Simulation summary

## SnSi3 (Fmm2, #42)
r2SCAN results
remark: without LO-TO splitting
maximum zone-center phonon frequency (no LO-TO splitting): 484 1/cm

## AgYCaTe3 (Cmcm, #63)
r²SCAN+SOC results
ΔH_f: -1.34 eV per atom

## AuRb3I2 (I4/mmm, #139)
MS1 results
ΔH_f: -1.19 eV per atom

## Hg7Se6Te (R3m, #160), at a pressure of 0.5 GPa
Stillinger-Weber (force field) results
remark: without LO-TO splitting
maximum zone-center phonon frequency (no LO-TO splitting): 216 1/cm

## MgZn4S5 (I-4m2)
r2SCAN results
ΔH_f: -1.12 eV per atom

## ZnCd3Mg2Se6 (P-4m2, #115)
PBEsol results
Debye characteristic temperature from elastic data: 208.5 K

## TiZr (P-6m2, #187), SL with (m, n) = (1, 1)
HSE12 results
computed band gap E_g: 0.00 eV

## CuSiPS (R3m, #160)
r2SCAN results
Debye characteristic temperature from elastic data: 475.9 K

## GaAg2SrSi (I4mm, #107)
HSE06 results
remark: without LO-TO splitting
maximum zone-center phonon frequency (no LO-TO splitting): 288 1/cm

## Cd5MgTe6 (R3, #146)
HSE06 results
computed direct band gap: 1.827 eV

## B4N2PAs (P3m1)
HSE06 results
remark: without LO-TO splitting
maximum zone-center phonon frequency (no LO-TO splitting): 1064 1/cm

## Bi2Al5As2Sb (R3m, #160)
r2SCAN results
remark: without LO-TO splitting
maximum zone-center phonon frequency (no LO-TO splitting): 360 1/cm

## PbCdGe2P4 (I-4, #82)
r2SCAN results
calculated density: 5.089 g/cc
⟨d_NN⟩: 2.431 Å
cell parameter a: 6.229 Å
c-axis length: 9.902 Å
average distance d_avg from Cd to the 4 nearest atoms: 2.662 Å
average distance d_avg from Pb to the 4 nearest atoms: 2.846 Å

## MgBe3S2Se2 (R3m, #160)
HSE06 results
CBM effective mass: 0.38 mₑ

## InSrRb2 (P4/mmm, #123), using the Ba2SrIn cell parameters
PBEsol results
remark: doubtful
density of states within about 0.2 eV of the Fermi energy: 1.034 states/eV per atom
average v_F: 2.787 10⁵ m/s

## AlBNP (Pmm2, #25), uniaxial [001] strain of +2.4%, laterally clamped
optB86b-vdW results
computed band gap E_g: 0.00 eV

## CuRhWNb (Pmm2, #25)
PET-OMat-S (machine-learned potential) results
remark: without LO-TO splitting
maximum zone-center phonon frequency (no LO-TO splitting): 235 1/cm

## Sn2PtPdS8 (P-1, #2)
PET-MAD-S 1.6+D3(BJ) (machine-learned potential) results
mean atomic volume: 20.7 A^3/atom

## VHfN2 (I41/amd, #141)
r2SCAN results
remark: not the ground state
density of states within about 0.2 eV of the Fermi energy: 0.628 states/eV per atom
spin polarization near the Fermi level: 70.69 %
max. atomic spin moment m_s: 1.854 μB

## powellite (MoCaO4), biaxially strained by +2% in the (001) plane
r2SCAN results
total energy per atom referenced to zero strain: 5.301 meV per atom
avg. in-plane stress (+ = tension): 3.109 GPa

## InTe (Fm-3m, #225)
PBEsol results
mean atomic volume: 29.2 A^3/atom
experimental value: volume = 29.22 Å³/atom (diffraction)

## Ti2SiGe (Pm)
HSE06 results
computed band gap E_g: 0.00 eV

## AlB2-type HfB2, +3% axial strain in the [11-20] direction
PBEsol results
mean atomic volume: 9.9 A^3/atom
experimental value: unstrained HfB2 (P6/mmm): volume = 9.90 Å³/atom (diffraction)

## Ti2S3 (R-3m, #166)
rVV10 results
remark: doubtful: it relaxed to a cell whose proportions differ from the given one's by over 8%
computed band gap E_g: 0.00 eV